Relaxed structures from a DFT study of interstitial P in YF3 (Pnma)

They can include metastable forms and reference structures, such as a clean host or a free molecule. Learned potentials proposed many of the starting structures, and made any amorphous part.

A periodic cell (F72PY24, charge -5, atomic moments summing to 1.4 μB), relaxed in r2SCAN with forces of up to 0.17 eV/Å left:
97
Lattice="6.3732 -6.8609 4.3766 -6.3732 -6.8609 -4.3766 6.3732 0 -8.7532" pbc="T T T"
Y 2.201 -8.385 -11.028
F 1.893 -6.011 -10.75
F 4.216 -9.946 -10.151
F 4.113 -7.328 -10.181
F 1.027 -7.447 -9.158
F 3.217 -5.007 -8.956
Y 5.555 -1.671 -8.989
Y 5.462 -8.596 -8.941
Y 0.921 -5.193 -8.662
F -0.989 -6.281 -8.353
F 5.35 -6.4 -8.176
F 5.35 -10.72 -8.13
F 3.427 -8.577 -8.089
F 5.39 -3.828 -8.144
F 2.154 -10.717 -7.163
F 8.56 -10.602 -7.086
F 8.525 -6.463 -7.141
F 2.146 -6.415 -7.097
F 2.084 -3.868 -7.084
F 0.299 -8.69 -7.017
Y 4.024 -12.003 -6.914
F 6.477 -8.536 -6.866
F 8.324 -4.005 -6.918
Y 4.01 -5.139 -6.815
F 6.289 -1.717 -6.834
F -1.862 -7.656 -6.74
Y -2.295 -5.234 -6.613
Y 8.757 -8.547 -6.297
Y 2.349 -1.73 -6.305
Y 2.341 -8.578 -6.206
F 6.066 -11.91 -6.104
F -0.119 -5.254 -6.088
F 6.158 -5.219 -6.119
F 4.25 -7.26 -5.967
F 4.212 -3.037 -6.024
F 4.188 -0.441 -6.014
F 4.217 -9.875 -5.928
F 2.958 -12.03 -5.012
F 1.029 -9.872 -4.973
F 0.989 -3.049 -4.984
F 7.506 -9.831 -4.915
F 1.024 -7.291 -4.929
F 7.43 -7.273 -4.928
F 7.284 -3.04 -4.914
F 3.04 -5.171 -4.753
F 9.419 -5.212 -4.778
Y 5.55 -8.612 -4.624
Y -1.033 -8.53 -4.586
Y 5.476 -1.685 -4.508
P -3.124 -6.802 -4.415
Y 0.892 -11.989 -4.173
F 3.168 -1.844 -4.153
Y 0.856 -5.157 -4.055
Y 7.206 -5.109 -4.127
F -0.961 -10.869 -4.006
F 9.705 -8.565 -3.978
F 3.335 -8.497 -3.958
F -1.138 -3.984 -3.943
F 5.493 -10.705 -3.801
F 5.326 -6.451 -3.819
F 11.72 -6.433 -3.807
F 5.241 -3.899 -3.84
F -2.791 -9.541 -3.595
F -0.574 -6.539 -3.267
F 2.262 -13.273 -2.977
F 2.29 -10.679 -3.026
F 8.488 -6.462 -2.781
F 2.17 -6.47 -2.699
F 2.159 -3.903 -2.715
F 0.132 -2.038 -2.714
F 0.176 -8.803 -2.579
F 6.59 -8.506 -2.635
Y -2.331 -5.224 -2.374
Y 4.019 -5.176 -2.431
Y 2.349 -1.619 -1.998
F -0.083 -11.77 -1.878
Y 2.336 -8.745 -1.852
F 6.274 -5.18 -1.873
F 4.448 -9.714 -1.838
F -0.063 -4.855 -1.688
F 4.213 -3.092 -1.671
F 4.236 -7.264 -1.601
F -2.107 -2.935 -1.634
F 0.566 -0.314 -1.185
F 2.781 -10.975 -0.799
F 7.383 -7.32 -0.578
F 1.006 -7.244 -0.589
F 0.931 -9.699 -0.391
F 3.036 -5.149 -0.353
F 1.145 -2.864 -0.394
Y 5.535 -8.603 -0.266
Y 1.053 -12.103 0.204
Y 0.842 -5.13 0.293
F 3.346 -8.559 0.365
F 5.362 -6.476 0.595
Y 4.046 -4.983 1.877
F 4.224 -7.238 2.731

A periodic cell (F72PY24, charge -4, atomic moments summing to 0.7 μB), relaxed in r2SCAN with forces of up to 0.16 eV/Å left:
97
Lattice="6.3732 -6.8609 4.3766 -6.3732 -6.8609 -4.3766 6.3732 0 -8.7532" pbc="T T T"
Y 2.185 -8.388 -11.002
F 1.95 -6.022 -10.73
F 4.142 -7.323 -10.253
F 4.228 -9.942 -10.181
F 1.024 -7.45 -9.146
F 3.257 -4.999 -8.963
Y 5.459 -8.594 -8.947
Y 5.542 -1.67 -8.934
Y 0.937 -5.199 -8.674
F -0.99 -6.275 -8.369
F 5.345 -6.402 -8.183
F 5.338 -10.729 -8.141
F 3.416 -8.568 -8.125
F 5.402 -3.822 -8.123
F 2.15 -10.719 -7.139
F 8.621 -10.661 -7.126
F 8.532 -6.461 -7.126
F 2.151 -6.41 -7.099
F 2.083 -3.876 -7.1
F 0.272 -8.674 -6.975
Y 4.014 -12.003 -6.888
F 6.486 -8.54 -6.877
F 8.356 -3.97 -6.936
F -1.9 -7.657 -6.757
Y 4.02 -5.136 -6.808
F 6.276 -1.73 -6.789
Y -2.305 -5.207 -6.672
Y 8.764 -8.564 -6.312
Y 2.338 -1.734 -6.313
F 6.108 -11.934 -6.154
Y 2.357 -8.578 -6.225
F -0.149 -5.277 -6.087
F 6.182 -5.219 -6.125
F 4.256 -7.264 -5.978
F 4.198 -3.037 -6.008
F 4.178 -0.448 -6.011
F 4.226 -9.879 -5.94
F 2.98 -12.043 -4.962
F 1.026 -9.866 -4.974
F 0.977 -3.063 -5.011
F 7.508 -9.854 -4.95
F 1.046 -7.298 -4.928
F 7.439 -7.288 -4.922
F 7.289 -3.039 -4.895
F 9.413 -5.202 -4.768
F 3.047 -5.166 -4.748
Y 5.557 -8.604 -4.634
Y -0.95 -8.543 -4.594
Y 5.46 -1.685 -4.491
P -3.107 -6.769 -4.446
Y 0.885 -11.992 -4.173
Y 0.871 -5.156 -4.089
Y 7.204 -5.113 -4.118
F 3.122 -1.846 -4.14
F -0.96 -10.847 -3.973
F 9.693 -8.579 -3.981
F 3.345 -8.502 -3.964
F -1.13 -3.98 -3.92
F 5.496 -10.709 -3.808
F 5.325 -6.441 -3.82
F 11.686 -6.423 -3.817
F 5.235 -3.884 -3.814
F -2.77 -9.436 -3.628
F -0.576 -6.533 -3.302
F 2.275 -10.664 -3.035
F 2.226 -13.272 -2.927
F 8.483 -6.454 -2.767
F 0.195 -2.008 -2.768
F 2.165 -6.464 -2.703
F 2.138 -3.904 -2.7
F 0.19 -8.789 -2.61
F 6.566 -8.511 -2.63
Y 4.012 -5.17 -2.419
Y -2.271 -5.194 -2.338
Y 2.308 -1.635 -2.008
Y 2.335 -8.734 -1.855
F 6.258 -5.17 -1.855
F -0.096 -11.788 -1.839
F 4.421 -9.745 -1.818
F 4.229 -7.269 -1.609
F -0.103 -4.885 -1.649
F 4.178 -3.05 -1.635
F -2.074 -2.934 -1.642
F 0.569 -0.326 -1.165
F 2.719 -11.042 -0.814
F 7.384 -7.312 -0.583
F 1.007 -7.241 -0.59
F 0.926 -9.695 -0.39
F 1.139 -2.856 -0.405
Y 5.534 -8.597 -0.29
F 3.042 -5.142 -0.341
Y 0.979 -12.124 0.217
Y 0.849 -5.137 0.319
F 3.347 -8.568 0.359
F 5.362 -6.469 0.595
Y 4.048 -5.009 1.902
F 4.226 -7.251 2.736

A periodic cell (F72PY24, charge +3), relaxed in r2SCAN with forces of up to 0.16 eV/Å left:
97
Lattice="6.3732 -6.8609 4.3766 -6.3732 -6.8609 -4.3766 6.3732 0 -8.7532" pbc="T T T"
F 2.103 -6.441 -11.472
Y 2.296 -8.575 -10.742
Y 5.518 -8.702 -9.252
F 1.089 -7.292 -9.276
F 3.065 -5.051 -9.093
Y 5.543 -1.632 -8.964
Y 0.792 -5.131 -8.501
F 3.438 -8.507 -8.319
F 5.31 -10.679 -8.217
F -1.037 -6.417 -8.212
F 5.497 -4.049 -8.194
F 5.505 -6.607 -7.841
F 6.838 -8.57 -7.27
F 8.464 -3.992 -7.199
F 7.753 -6.461 -7.111
F 2.05 -6.326 -7.1
F 2.012 -3.746 -7.064
F 8.502 -10.761 -7.031
F 2.279 -10.633 -7.034
F 0.164 -8.585 -6.956
Y 3.827 -4.956 -6.861
F 6.48 -1.697 -6.927
Y 4.106 -11.935 -6.714
P 6.348 -6.99 -6.42
Y 2.361 -8.488 -6.293
F 6.282 -11.982 -6.196
F -0.153 -5.087 -6.178
Y 2.386 -1.633 -6.159
Y 8.883 -8.818 -6.117
F -2.128 -7.296 -6.079
F 4.27 -2.961 -6.058
F 4.374 -9.655 -5.987
F 6.121 -5.311 -5.993
F 4.292 -0.397 -6.005
F 4.003 -7.018 -5.863
F 1.068 -9.832 -4.921
F 7.252 -9.738 -4.898
F -5.349 -7.205 -4.908
F 1.045 -7.246 -4.913
F 7.749 -7.162 -4.888
F 7.463 -3.011 -4.93
F 9.387 -5.068 -4.809
F 3.065 -11.96 -4.72
Y -0.828 -8.582 -4.71
F -3.347 -5.118 -4.737
F 3.021 -4.94 -4.673
F 1.097 -2.944 -4.731
Y 5.567 -1.681 -4.625
Y 5.344 -8.599 -4.236
Y 0.853 -11.945 -4.064
Y 0.807 -5.129 -4.146
F -3.041 -8.546 -4.009
F 3.187 -8.541 -3.963
F 3.345 -1.725 -3.979
F -1.073 -10.708 -3.864
F 9.742 -8.685 -3.939
F -1.09 -6.447 -3.908
F 11.635 -6.375 -3.854
Y 7.324 -5.018 -3.877
F -1.113 -3.847 -3.908
F 5.367 -3.846 -3.856
F 5.267 -10.775 -3.844
F 5.479 -6.406 -3.778
F 2.121 -13.237 -2.676
F 2.153 -10.686 -2.685
F 2.146 -6.384 -2.687
F 0.107 -8.62 -2.606
F 8.59 -6.365 -2.631
Y -2.397 -5.195 -2.558
Y 4.069 -5.121 -2.494
F 0.094 -1.685 -2.495
Y 4.016 -12.003 -2.413
F 6.585 -8.557 -2.43
F 2.003 -3.963 -2.386
F -0.248 -5.168 -1.951
Y 2.334 -8.552 -1.877
Y 2.342 -1.628 -1.94
F -0.173 -11.917 -1.775
F 6.279 -5.078 -1.777
F -2.231 -9.852 -1.73
F 4.282 -9.766 -1.733
F 4.296 -7.301 -1.73
F 4.192 -3.006 -1.686
F -2.142 -7.239 -1.598
F -2.003 -3.067 -1.608
F 0.927 -7.212 -0.661
F 1.082 -9.873 -0.55
F 7.443 -7.243 -0.451
F 1.074 -2.775 -0.432
F 3.194 -5.344 -0.305
Y 1.065 -4.93 -0.286
Y 5.541 -8.539 -0.196
Y 0.817 -11.991 0.274
F 3.285 -8.504 0.448
F 5.355 -6.421 0.596
Y 4.066 -5.116 1.934
F 4.084 -7.261 2.714

A periodic cell (F72PY24, charge +2, atomic moments summing to 0.7 μB), relaxed in r2SCAN with forces of up to 0.18 eV/Å left:
97
Lattice="6.3732 -6.8609 4.3766 -6.3732 -6.8609 -4.3766 6.3732 0 -8.7532" pbc="T T T"
F 2.089 -6.393 -11.375
Y 2.357 -8.589 -10.698
F 1.094 -7.337 -9.257
F 3.171 -5.172 -9.177
Y 5.533 -8.551 -9.06
Y 5.564 -1.717 -8.989
Y 1.028 -5.184 -8.753
F 3.328 -8.555 -8.366
F 5.307 -10.689 -8.233
F 5.326 -6.413 -8.223
F -0.924 -6.237 -8.187
F 5.329 -3.848 -8.219
F 2.292 -3.752 -7.265
F 2.129 -10.704 -7.088
F 8.511 -10.733 -7.067
F 8.529 -6.424 -7.073
F 2.055 -6.311 -7.09
F 8.506 -3.87 -7.069
F 6.49 -8.513 -6.965
Y 4.02 -11.964 -6.887
F 0.13 -8.533 -6.925
F 6.522 -1.701 -6.923
Y 4.046 -5.094 -6.823
Y 2.314 -8.557 -6.327
F 6.208 -11.988 -6.231
Y 8.724 -8.564 -6.247
F 6.23 -5.151 -6.164
Y 2.547 -1.597 -6.22
F -2.135 -7.317 -6.082
F 4.162 -7.247 -6.125
F 4.238 -9.867 -6.009
F -0.351 -5.049 -5.995
F 4.312 -2.957 -5.997
F 4.355 -0.354 -5.988
F 7.306 -9.871 -4.98
F 1.322 -3.176 -4.986
F 1.052 -9.858 -4.931
Y 5.507 -8.421 -4.877
F 1.07 -7.278 -4.89
F 7.452 -7.236 -4.944
F 7.442 -2.991 -4.89
F -5.292 -7.312 -4.846
F 3.061 -12.051 -4.737
F -3.366 -5.282 -4.745
F 3.079 -5.182 -4.726
F 9.432 -5.15 -4.734
Y -0.829 -8.59 -4.638
Y 5.584 -1.701 -4.59
Y 0.8 -12.024 -4.167
Y 7.224 -5.117 -4.111
F -3.039 -8.57 -4.009
F 3.353 -8.554 -4.016
F 9.729 -8.493 -3.992
F 3.361 -1.646 -3.98
F -1.043 -6.438 -3.865
F 5.329 -6.428 -3.872
F 11.669 -6.419 -3.878
Y 0.911 -5.242 -3.928
F -1.039 -10.718 -3.844
F -0.937 -3.855 -3.792
F 5.34 -3.853 -3.821
F 5.233 -10.469 -3.577
F 6.791 -8.519 -2.892
F 2.013 -13.383 -2.754
F 2.031 -10.78 -2.763
F 2.222 -6.469 -2.653
F 8.528 -6.402 -2.656
F 2.176 -3.884 -2.671
F 0.14 -8.558 -2.59
Y 3.816 -12.141 -2.494
Y -2.337 -5.166 -2.507
F 0.186 -1.74 -2.477
Y 4.077 -5.174 -2.417
P 6.278 -10.114 -2.092
Y 2.32 -8.617 -1.945
F -0.161 -12.031 -1.791
F -0.1 -5.19 -1.808
F 6.265 -5.179 -1.833
Y 2.376 -1.769 -1.843
F -2.131 -9.845 -1.671
F -2.13 -7.295 -1.7
F -2.11 -2.98 -1.708
F 4.28 -3.017 -1.651
F 4.33 -7.444 -1.649
F 3.95 -10.05 -1.461
F 7.277 -7.465 -0.563
F 1.036 -9.874 -0.543
F 1.05 -7.297 -0.545
F 1.075 -3.025 -0.486
F 3.066 -5.163 -0.378
Y 5.322 -8.525 0.088
Y 0.815 -12.006 0.261
Y 0.853 -5.168 0.297
F 3.172 -8.543 0.423
F 5.283 -6.359 0.518
Y 4.022 -5.116 1.949
F 4.297 -7.338 2.626

A periodic cell (F72PY24, charge +2, atomic moments summing to 0.7 μB), relaxed in r2SCAN with forces of up to 0.23 eV/Å left:
97
Lattice="6.3732 -6.8609 4.3766 -6.3732 -6.8609 -4.3766 6.3732 0 -8.7532" pbc="T T T"
F 2.107 -6.39 -11.488
Y 2.333 -8.546 -10.692
F 1.061 -7.281 -9.261
F 2.991 -5.115 -9.147
Y 5.46 -8.544 -8.958
Y 5.557 -1.655 -9.015
Y 0.81 -5.145 -8.469
F 3.285 -8.559 -8.364
F 5.352 -13.243 -8.22
F 5.359 -10.696 -8.246
F -1.064 -6.429 -8.216
F 5.236 -6.354 -8.233
F 5.259 -3.8 -8.214
F 8.527 -10.631 -7.14
F 8.52 -6.464 -7.119
F 8.535 -3.876 -7.1
F 2.131 -3.849 -7.107
F 2.093 -10.711 -7.015
F 2.068 -6.414 -7.02
F 0.127 -8.591 -6.886
F 6.573 -8.547 -6.933
F 6.518 -1.712 -6.946
Y 4.046 -11.99 -6.819
Y 3.981 -5.129 -6.839
Y 2.345 -8.566 -6.35
Y 2.412 -1.719 -6.302
F 6.242 -11.96 -6.164
F 6.239 -5.132 -6.187
F 4.273 -9.831 -6.115
Y 8.739 -8.599 -6.1
F -2.17 -7.292 -6.059
F 4.252 -7.282 -6.093
F -0.163 -5.148 -6.145
F 4.271 -0.425 -6.058
F 4.25 -3.001 -6.032
F -5.324 -7.252 -4.953
F 7.415 -9.862 -4.867
F 7.442 -7.27 -4.863
F 1.141 -3.084 -4.928
F 7.457 -2.983 -4.898
F 3.035 -11.987 -4.769
F -3.32 -5.134 -4.769
F 1.103 -9.81 -4.689
Y -0.946 -8.577 -4.713
Y 5.568 -8.57 -4.712
F 1.077 -7.388 -4.739
F 3.03 -5.165 -4.749
F 9.423 -5.123 -4.717
Y 5.554 -1.689 -4.67
F 3.403 -8.569 -4.153
Y 0.808 -5.194 -4.074
Y 7.234 -5.124 -4.094
F -3.086 -8.585 -4.021
F 9.707 -8.572 -3.979
F 3.339 -1.738 -4.016
F -1.089 -10.762 -3.897
F -1.095 -6.436 -3.867
F -1.073 -3.896 -3.922
F 5.355 -3.837 -3.916
F 5.284 -10.702 -3.827
F 5.314 -6.439 -3.838
F 2.127 -13.365 -2.799
F 2.044 -10.979 -2.677
F 2.232 -6.491 -2.701
F 8.512 -6.416 -2.69
F 2.089 -3.87 -2.738
Y 1.942 -8.854 -2.609
F 6.507 -8.621 -2.574
F -0.167 -8.529 -2.575
Y 4.027 -5.014 -2.618
F 0.144 -1.761 -2.637
Y 4.021 -12.031 -2.453
Y -2.372 -5.143 -2.442
Y 2.308 -1.706 -1.955
F -0.151 -11.982 -1.807
F -0.143 -5.115 -1.83
F 6.209 -5.093 -1.836
F 4.032 -9.726 -1.716
F -2.103 -2.985 -1.654
F 4.213 -2.975 -1.736
F -2.172 -9.84 -1.624
F -2.198 -7.257 -1.626
F 4.41 -7.166 -1.522
F 1.061 -9.726 -0.644
P 2.93 -7.381 -0.556
F 7.427 -7.349 -0.575
F 0.863 -7.137 -0.505
F 2.951 -5.088 -0.531
F 1.023 -2.962 -0.52
Y 5.718 -8.749 -0.361
Y 0.86 -11.949 0.244
Y 7.168 -5.257 0.207
Y 0.728 -5.019 0.349
F 3.557 -8.558 0.564
F 5.312 -6.507 0.589
Y 4.055 -5.107 2.007
F 4.218 -7.26 2.781

A periodic cell (F72PY24, charge +1), relaxed in r2SCAN with forces of up to 0.43 eV/Å left:
97
Lattice="6.3732 -6.8609 4.3766 -6.3732 -6.8609 -4.3766 6.3732 0 -8.7532" pbc="T T T"
F 2.03 -6.54 -11.644
Y 2.315 -8.611 -10.69
F 3.954 -3.117 -9.996
F 2.439 -5.161 -9.715
F 1.038 -7.291 -9.248
Y 5.509 -8.561 -9.052
P 4.017 -4.707 -9.097
Y 5.568 -1.592 -9.003
F 3.332 -8.561 -8.381
Y 0.724 -5.147 -8.318
F 5.27 -10.691 -8.218
F -1.096 -6.435 -8.208
F 5.552 -3.785 -8.225
F 5.377 -6.418 -8.107
F 2.153 -10.709 -7.111
F 2.266 -6.382 -7.125
F 8.502 -6.423 -7.12
F 8.521 -3.874 -7.13
F 0.146 -8.566 -6.954
F 6.467 -8.602 -6.956
F 2.087 -3.881 -6.95
F 6.493 -1.674 -6.944
Y 4.016 -11.998 -6.795
Y 8.613 -8.552 -6.371
Y 4.151 -5.168 -6.421
Y 2.371 -8.576 -6.315
Y 2.345 -1.715 -6.261
F 6.21 -11.973 -6.141
F -2.166 -7.303 -6.072
F -0.205 -5.142 -6.139
F 6.345 -5.134 -6.15
F 4.236 -9.867 -6.006
F 4.257 -7.349 -5.983
F 4.28 -2.974 -6.049
F 4.242 -0.406 -5.993
F -5.372 -7.23 -5.006
F 1.076 -9.872 -4.935
F 7.439 -9.866 -4.881
F 1.123 -7.278 -4.933
F 7.43 -7.309 -4.894
F -3.432 -5.206 -4.899
F 7.426 -3 -4.91
F 3.027 -11.997 -4.752
F 9.418 -5.167 -4.772
F 1.018 -2.996 -4.813
Y -0.807 -8.623 -4.716
Y 5.536 -8.599 -4.606
F 3.016 -5.13 -4.599
Y 5.542 -1.703 -4.645
Y 0.809 -12.017 -4.117
Y 0.847 -5.141 -4.063
Y 7.25 -5.149 -4.082
F -3.004 -8.553 -3.999
F 3.332 -8.598 -3.977
F -0.986 -6.498 -3.986
F 3.314 -1.748 -4.012
F -1.055 -10.735 -3.867
F 9.774 -8.492 -3.855
F 5.312 -6.408 -3.893
F 11.662 -6.379 -3.851
F 5.31 -3.89 -3.9
F 5.275 -10.715 -3.821
F -1.128 -3.86 -3.798
Y -2.415 -5.382 -2.858
F 2.096 -13.318 -2.777
F 2.077 -10.73 -2.728
F 2.171 -6.449 -2.678
F 8.492 -6.416 -2.671
F 0.117 -8.548 -2.607
F 2.144 -3.878 -2.642
Y 3.947 -12.018 -2.519
F 6.505 -8.604 -2.548
F 0.031 -1.788 -2.528
Y 4.052 -5.156 -2.424
Y 2.335 -8.589 -1.945
F -0.006 -5.23 -1.929
Y 2.335 -1.717 -1.945
F -0.178 -11.998 -1.798
F 6.247 -5.143 -1.823
F -2.147 -9.863 -1.667
F -2.188 -7.297 -1.688
F 4.267 -7.318 -1.679
F 4.256 -2.998 -1.699
F 4.194 -9.895 -1.635
F 0.997 -9.842 -0.571
F 1.056 -7.326 -0.514
F 7.392 -7.307 -0.518
F 1.109 -2.939 -0.514
F 3.116 -5.168 -0.37
Y 5.516 -8.585 -0.276
Y 0.947 -5.165 0.159
Y 0.757 -11.954 0.26
F 3.33 -8.555 0.397
F 5.309 -6.45 0.554
F 2.207 -10.672 1.46
Y 4.024 -5.152 1.934
F 4.176 -7.371 2.714

A periodic cell (F72PY24, charge +1), relaxed in r2SCAN with forces of up to 0.13 eV/Å left:
97
Lattice="6.3732 -6.8609 4.3766 -6.3732 -6.8609 -4.3766 6.3732 0 -8.7532" pbc="T T T"
F 2.199 -6.398 -11.375
Y 2.363 -8.574 -10.662
F 1.079 -7.285 -9.236
Y 5.553 -8.61 -8.993
Y 5.551 -1.687 -8.996
F 2.976 -5.148 -8.883
F 3.331 -8.558 -8.358
Y 0.804 -5.145 -8.387
F -1.07 -6.455 -8.269
F 5.286 -6.386 -8.311
F 5.284 -3.913 -8.316
F 5.266 -10.716 -8.181
F 2.1 -10.713 -7.117
F 8.534 -6.435 -7.083
F 8.534 -3.857 -7.085
F 8.551 -10.752 -6.987
F 2.141 -6.43 -6.983
F 2.144 -3.863 -6.987
Y 3.953 -12.007 -6.854
F 6.517 -8.592 -6.928
F 0.112 -8.549 -6.942
F 6.518 -1.702 -6.929
Y 4.057 -5.147 -6.776
Y 2.351 -8.583 -6.3
Y 8.736 -8.582 -6.284
F -0.028 -5.146 -6.277
Y 2.355 -1.709 -6.303
F 6.265 -5.146 -6.224
F 6.185 -12.009 -6.132
F 4.284 -7.297 -6.06
F 4.287 -2.997 -6.064
F 4.213 -9.862 -6.03
F -2.186 -7.246 -5.992
F 4.214 -0.43 -6.032
F 1.022 -9.878 -4.956
F 7.446 -9.867 -4.852
F 1.062 -7.321 -4.88
F 7.432 -7.291 -4.919
F 1.082 -2.964 -4.886
F 7.434 -3.001 -4.919
F 2.978 -12.005 -4.847
F -5.329 -7.29 -4.85
Y -0.829 -8.632 -4.676
Y 5.549 -8.564 -4.662
F 3.156 -5.146 -4.726
F 9.418 -5.144 -4.743
Y 5.551 -1.73 -4.665
P -2.241 -5.112 -4.484
Y 1.014 -5.145 -4.202
Y 0.783 -12.005 -4.107
Y 7.205 -5.146 -4.123
F -3.012 -8.552 -3.967
F 3.344 -8.559 -3.99
F 9.703 -8.599 -3.986
F 3.351 -1.734 -3.99
F 5.297 -10.702 -3.888
F -1.075 -10.725 -3.837
F -0.953 -6.415 -3.812
F 5.334 -6.428 -3.845
F 11.638 -6.438 -3.805
F -0.904 -3.856 -3.809
F 5.335 -3.865 -3.847
F 2.112 -13.356 -2.863
F 2.116 -10.666 -2.851
Y 3.969 -12.017 -2.739
F 2.16 -6.427 -2.735
F 8.475 -6.439 -2.745
F 2.16 -3.865 -2.734
F 0.141 -8.588 -2.587
F 6.482 -8.606 -2.564
F 0.145 -1.697 -2.588
Y 4.051 -5.146 -2.429
Y 2.323 -8.579 -1.931
Y -2.204 -5.149 -1.854
Y 2.325 -1.713 -1.931
F 0 -5.154 -1.777
F 6.216 -5.144 -1.79
F -0.175 -12.008 -1.735
F 4.229 -7.309 -1.661
F 4.23 -2.985 -1.662
F -2.126 -9.867 -1.627
F 4.182 -9.906 -1.604
F -2.079 -7.351 -1.644
F -2.08 -2.949 -1.65
F 2.471 -12.038 -0.826
F 7.396 -7.269 -0.59
F 1.05 -9.873 -0.477
F 1.064 -7.309 -0.51
F 1.06 -2.99 -0.514
F 3.058 -5.147 -0.39
Y 5.553 -8.516 -0.299
Y 0.9 -5.147 0.303
F 3.365 -8.605 0.415
Y 0.726 -12.009 0.481
F 5.299 -6.425 0.538
Y 4.046 -5.147 1.971
F 4.247 -7.289 2.749

A periodic cell (F72PY24, atomic moments summing to 0.6 μB), relaxed in r2SCAN with forces of up to 0.20 eV/Å left:
97
Lattice="6.3732 -6.8609 4.3766 -6.3732 -6.8609 -4.3766 6.3732 0 -8.7532" pbc="T T T"
F 2.241 -6.382 -11.443
Y 2.485 -8.527 -10.463
Y 5.488 -1.641 -9.295
F 0.959 -7.308 -9.233
F 2.958 -5.256 -9.161
Y 5.6 -8.606 -8.997
Y -0.973 -8.509 -8.585
Y 0.804 -5.14 -8.495
F 5.123 -4.146 -8.541
F 3.398 -8.547 -8.293
F 5.338 -10.743 -8.197
F 5.361 -6.532 -8.155
F -1.102 -6.336 -8.182
F 7.151 -1.359 -7.392
F 2.098 -3.886 -7.162
F 8.487 -10.718 -7.073
F 2.079 -6.483 -7.07
F 8.44 -6.369 -7.088
F 8.483 -3.792 -7.062
F 2.143 -10.741 -7.009
F 6.492 -8.597 -6.932
Y 3.954 -5.239 -6.903
Y 4.008 -12.018 -6.819
F 0.197 -8.568 -6.759
P 5.741 -2.239 -6.757
Y 2.292 -1.7 -6.384
Y 8.661 -8.55 -6.34
F 6.22 -12.048 -6.183
Y 2.381 -8.609 -6.195
F -0.144 -5.148 -6.157
F 6.165 -5.091 -6.205
F -2.091 -7.309 -6.062
F 4.272 -9.867 -6.018
F 4.227 -7.299 -6
F 4.038 -3.111 -5.971
F 4.067 -0.386 -5.88
F -5.346 -7.173 -5.102
F 1.057 -2.995 -4.962
F 7.392 -9.848 -4.92
F 7.385 -7.263 -4.941
F 3.032 -11.93 -4.754
F 1.066 -9.854 -4.811
F 1.079 -7.294 -4.811
F 3.033 -5.189 -4.781
F 9.424 -5.11 -4.772
F -3.322 -5.127 -4.748
F 7.563 -2.962 -4.719
Y -0.833 -8.557 -4.564
Y 5.533 -8.564 -4.64
Y 0.844 -12.001 -4.084
F 9.603 -8.554 -4.132
Y 0.861 -5.133 -4.103
Y 7.22 -5.104 -4.132
F -3.022 -8.567 -3.956
F 3.335 -8.584 -3.971
F -1.068 -10.706 -3.85
F 11.662 -6.458 -3.858
F -1.071 -6.409 -3.852
F -1.036 -3.851 -3.868
F 3.217 -1.743 -3.916
F 5.315 -10.692 -3.817
F 5.329 -6.405 -3.841
F 5.321 -3.862 -3.83
F 2.191 -13.28 -2.761
F 8.481 -6.419 -2.779
F 2.125 -10.712 -2.663
F 2.165 -6.419 -2.686
F 2.166 -3.855 -2.713
F 0.183 -1.716 -2.665
F 6.482 -8.556 -2.588
F 0.154 -8.578 -2.519
Y 4.011 -11.957 -2.411
Y -2.319 -5.117 -2.433
Y 4.036 -5.143 -2.444
Y 2.36 -8.56 -1.896
F -0.072 -5.178 -1.87
Y 2.367 -1.711 -1.858
F -0.173 -11.966 -1.8
F 6.23 -5.117 -1.779
F -2.166 -2.931 -1.806
F 4.245 -9.83 -1.654
F 4.259 -7.276 -1.666
F 4.288 -2.962 -1.681
F -2.083 -9.855 -1.628
F -2.031 -7.274 -1.617
F 7.425 -7.271 -0.58
F 0.972 -3.004 -0.59
F 1.091 -9.865 -0.488
F 1.081 -7.284 -0.507
F 3.038 -5.099 -0.368
Y 5.55 -8.561 -0.303
Y 0.843 -12.022 0.295
Y 0.795 -5.122 0.262
F 3.317 -8.538 0.353
F 5.324 -6.412 0.519
Y 3.989 -5.092 1.882
F 4.166 -7.223 2.618
